DFT results

Compound & Symmetry & experiment & Theory & Volume [Å³ per atom] \\
\hline
rhombohedral Nd2PtAl3 & R-3m & - & r2SCAN & 20.4 \\
tetragonal Pa2HfSiN2 & I-4m2 & - & r2SCAN & 15.7 \\
tetragonal Y2Pa3C7 & I4/mmm & - & r2SCAN & 15.5 \\
BeGeN2 & I-42d & - & r2SCAN & 9.2 \\
W2Ni3P & P63/mmc & - & r2SCAN & 11.8 \\
NiAs-type zirconium monotelluride & - & volume = 22.49 Å³/atom (diffraction) & r2SCAN & 24.1 \\
cubic Zr3ZnO & Pm-3m & - & r2SCAN & 17.2 \\
tetragonal Mn4Fe10AlB4 & P-42m & - & r2SCAN & 10.4 \\
tetragonal NaMg2AlS4 & I-42m & - & r2SCAN & 22.7 \\
cubic ordered ZnTe0.125Se0.875 & F-43m & - & r2SCAN & 23.4 \\
monoclinic Ca2Hf3O8 & C2/m & - & r2SCAN & 14.1 \\
trigonal NiTi2Te6 & P-3m1 & - & r2SCAN & 27.0 \\